{"formula": "HgSnS2", "sg": "No. 160", "xc": "r²SCAN", "CBM effective mass [m_e]": 0.18}
{"formula": "ordered Cs1.5Rb0.5AuBi", "sg": "No. 6", "xc": "PBEsol", "hole effective mass (harmonic mean over directions) [m_e]": 1.192, "Voigt–Reuss–Hill shear modulus [GPa]": 4.66, "VRH Young's modulus [GPa]": 12.49, "Poisson's ratio (Hill)": 0.341, "longitudinal sound velocity v_l (polycrystalline) [km s⁻¹]": 1.722}
{"formula": "IrAsTe", "sg": "Pmn21", "case": "+1% biaxial strain in the (100) plane", "xc": "optB86b-vdW", "volume [Å³/atom]": 21.2}
{"formula": "tungsten diarsenide", "sg": "No. 12", "case": "+2% uniaxial strain along [010]", "xc": "PET-OMat-S (machine-learned potential)", "strain-induced change in total energy [meV per atom]": 2.885, "σ (uniaxial, tension positive) [GPa]": 2.575}
{"formula": "MnHgSeTe", "sg": "No. 156", "xc": "PET-OMat-S (machine-learned potential)", "remark": "not the ground state", "second-order elastic constant C44 [GPa]": 11.19, "Poisson's ratio (Hill)": 0.354, "longitudinal sound velocity v_l (polycrystalline) [km s⁻¹]": 3.025, "polycrystalline transverse sound velocity [km s⁻¹]": 1.438, "θ_D^el [K]": 153.0}
{"formula": "B1 lead(II) sulfide", "xc": "HSE06", "volume [Å³/atom]": 26.6, "measured": "volume = 26.06 Å³/atom (250 K, diffraction)"}
{"formula": "Sr4N2HCl", "sg": "R-3m", "xc": "PBE0", "computed band-gap energy [eV]": 3.64}
{"formula": "TaBa2RbO5", "sg": "No. 71", "case": "+0.8% biaxial strain in the (010) plane", "xc": "HSE06", "computed direct band gap [eV]": 4.750}